How well do first-principles methods describe HgB2C8N8 (P-3m1)?

Lattice constant a. Calculations give 7.842 Å with rev-vdW-DF2, 7.831 Å with HSE06+D3 and 7.819 Å with r²SCAN+D3(BJ). Measurements give 7.817 Å.

Lattice constant c. Calculations give 5.894 Å with r²SCAN+D3(BJ), 5.905 Å with rev-vdW-DF2 and 5.966 Å with HSE06+D3. In the lab it is 6.017 Å.